With r2SCAN+rVV10, we obtain for AlGa4P5 (space group R3m) (remark: doubtful: it includes the strain energy of another functional's geometry) a heat of formation of -0.55 eV atom⁻¹. Calculations on Ti3P2Te3 (space group P-62m) with PBE yield a heat of formation of -0.33 eV atom⁻¹. With vdW-DF-cx, we obtain for Mo3Ta2C5 (space group P-6m2) (remark: doubtful: it includes the strain energy of another functional's geometry) a heat of formation of -0.30 eV atom⁻¹. Calculations on 8H-ZnS (space group P63mc) (started as P63mc (form 1)) with rev-vdW-DF2 (remark: doubtful: it includes the strain energy of another functional's geometry) yield a heat of formation of -0.91 eV atom⁻¹. In the lab, ZnS (phase not stated) shows a formation enthalpy of -205.98 kJ/mol (298.15 K). Calculations on Na2TiMoO6 (space group R3) with LDA yield a heat of formation of -2.59 eV atom⁻¹. With MACE-MPA-0 (machine-learned potential), we obtain for MnTaB4 (space group R3m) a heat of formation of -0.51 eV atom⁻¹. With r2SCAN, we obtain for hafnium(IV) silicate (space group F222) (remark: doubtful: it includes the strain energy of another functional's geometry) a heat of formation of -3.27 eV atom⁻¹. In the lab, HfSiO4 (I41/amd) shows a formation enthalpy of -2050 kJ/mol (powder, 298 K, drop solution calorimetry). Calculations on Y3LiS3TeSe (space group P-6) with SevenNet-0 (machine-learned potential) yield a heat of formation of -1.43 eV atom⁻¹. Calculations on Al3GaZn2O8 (space group Cm) with PBEsol+D3(BJ) (remark: doubtful: it includes the strain energy of another functional's geometry) yield a heat of formation of -2.36 eV atom⁻¹. Calculations on TaZrC2 (space group R-3m) with PET-OMAD-S (machine-learned potential) yield a heat of formation of -0.89 eV atom⁻¹. With r2SCAN, we obtain for MoWGeSi3 (space group Amm2) a heat of formation of -0.26 eV atom⁻¹. Calculations on a sheet of ZrSSe with PBE yield a heat of formation of -1.29 eV atom⁻¹. With PBEsol, we obtain for zirconium(IV) silicate (space group P4/mmm) a heat of formation of -2.46 eV atom⁻¹. Measurements on ZrSiO4 (phase not stated) find a formation enthalpy of -484 kcal/mol, or -3.5 eV/atom (298 K). Calculations on MgVO3 (space group Pm-3m) with PBE yield a heat of formation of -2.14 eV atom⁻¹. Calculations on a 2D sheet of CdSnSe2 with PBEsol (remark: doubtful: it includes the strain energy of another functional's geometry) yield a heat of formation of -0.28 eV atom⁻¹. With PBEsol, we obtain for SiGe (space group P63/mmc) a heat of formation of 0.28 eV atom⁻¹. With PBE, we obtain for Ni6Co4LaGe2 (space group P4/nmm) a heat of formation of -0.20 eV atom⁻¹. Calculations on Ti2W2S7Se (space group Pm) with r2SCAN+rVV10 (remark: doubtful: it includes the strain energy of another functional's geometry) yield a heat of formation of -1.10 eV atom⁻¹. Calculations on TiSi3O8 (space group Fmm2) with MACE-MPA-0 (machine-learned potential) yield a heat of formation of -3.00 eV atom⁻¹. Calculations on BiCs3SbI9 (space group P3m1) with r2SCAN (remark: doubtful: it includes the strain energy of another functional's geometry) yield a heat of formation of -1.22 eV atom⁻¹. Calculations on B3N2As (space group C2/m) with PET-OMat-S (machine-learned potential) (remark: doubtful: it includes the strain energy of another functional's geometry) yield a heat of formation of -0.43 eV atom⁻¹. Calculations on HfGeSiS6 (space group P2) with MACE-MPA-0 (machine-learned potential) yield a heat of formation of -0.52 eV atom⁻¹. With PBEsol, we obtain for Cd5MgS6 (space group P3m1) a heat of formation of -0.76 eV atom⁻¹. Calculations on InAuO2 (space group P3m1) with MACE-MPA-0 (machine-learned potential) yield a heat of formation of -0.61 eV atom⁻¹. With PBE, we obtain for FeCo3 (space group Pm-3m) a heat of formation of 0.01 eV atom⁻¹. With PBE, we obtain for ZrSn2GeO8 (space group Cmm2) a heat of formation of -2.05 eV atom⁻¹. With SevenNet-0 (machine-learned potential), we obtain for PtNi2Si6 (space group P-3m1) a heat of formation of -0.40 eV atom⁻¹. With LDA, we obtain for fluorite iridium(IV) oxide (space group Fm-3m) (remark: doubtful: it includes the strain energy of another functional's geometry) a heat of formation of -0.76 eV atom⁻¹. Experiment gives IrO2 (P42/mnm) a formation enthalpy of -250 kJ/mol. Calculations on SnTiBa4O8 (space group C2/m) with SevenNet-0 (machine-learned potential) yield a heat of formation of -2.70 eV atom⁻¹. With PBE, we obtain for Sn3S2Se (space group Immm) (remark: doubtful: it includes the strain energy of another functional's geometry) a heat of formation of -0.40 eV atom⁻¹. Calculations on Pd3Gd2Ge2 (space group Pmma) with PBE+U yield a heat of formation of -0.77 eV atom⁻¹. Calculations on a sheet of SnGa2Te4 with PET-OMat-S (machine-learned potential) yield a heat of formation of -0.20 eV atom⁻¹.